First-principles data

Task: estimate the r²SCAN result for the (0001) surface of HfTa2C2 (space group R-3m).
Answer: E_vac − E_F 5.02 eV

Q: What does the study of doping limits (r2SCAN+rVV10, against HSE06's band edges) give for LiZn₆AlO₈ (space group Pmn2₁, #31)?
A: The p-type doping limit above the VBM is 1.00 eV and the n-type dopability limit below the conduction-band minimum (CBM) is -0.39 eV.

Q: What does r²SCAN give for the (10-1) surface of La3Mg4Cd4Hf2Ta3O24 (space group P1)?
A: The specific surface energy is 1.28 J m-2.

Experimentally, Y3Al5O12 (Ia-3d) has a volume of 10.77 Å³/atom (293 K, diffraction).
Task: estimate the r²SCAN result for Y₃Al₅O₁₂ garnet.
Answer: cell volume per atom 10.8 Å³/atom

Task: estimate the r²SCAN result for a (111̄) slab of Ni₆B₅ (space group C2/c, #15) (no spin).
Answer: specific surface energy 2.20 J m-2

Q: What does r²SCAN give for Hf₂V₂Si₃ (space group P2₁/c, #14)?
A: The G-modulus is 118 GPa and the modulus of elasticity in tension is 289 GPa.

Q: What does r²SCAN give for Zr₂Al₄C₅ (space group R3̄m, #166)?
A: The minimum site-exchange energy of two unlike atoms is 3.06 eV.

Q: What does r²SCAN give for Cu₂ZnMo₂O₈ (space group R3, #146)?
A: The cell volume per atom is 14.6 Å³/atom.

Q: What does r²SCAN give for RbNa₂CaPd₆B₂ (space group P6/mmm, #191)?
A: The mass density is 6.27 g/cm³, the formation energy with respect to competing phases is 50 meV per atom, the E_coh is 3.86 eV atom⁻¹ and the electronic DOS g(E_F) is 0.19 per eV per atom.

Q: What does r²SCAN give for KScO2 (space group Pna21) (remark: no self-trapped carrier was found)?
A: The energy gain on self-trapping of an excess electron is 0.00 eV.

Task: estimate the r2SCAN+rVV10 result for barium zinc tungstate (space group R3̄m, #166).
Answer: formation enthalpy -2.75 eV atom⁻¹

Task: estimate the GGA-PBEsol result for a (001) slab of Ba₂La₂GeS₃ (space group Pmma, #51).
Answer: E_vac − E_F 1.96 eV

Task: estimate the HSE result for GaSnTaO₆ (space group Pbcn, #60).
Answer: computed bandgap energy 5.07 eV

Q: What does GGA-PBEsol give for BaLa₉Al₂N₈ (space group P4mm, #99)?
A: The line resistivity at 8 nm linewidth and 300 K (square cross-section) is 110.5 μΩ-cm.

Task: estimate the r2SCAN+rVV10 result for Li₄Cd₂Sn₂SeS₇ (space group P1, #1).
Answer: magnetization M 0.00 μB/atom

Experimentally, CdTiO3 (R-3) has a band gap of 3.98 eV (film, 125.07 nm, UV-Vis transmission) and a band gap of 4.03 eV (film, 174.85 nm, UV-Vis transmission).
Q: What does HSE give for ilmenite cadmium metatitanate?
A: The computed E_g (direct) is 4.76 eV and the computed E_g^SOC is 4.66 eV.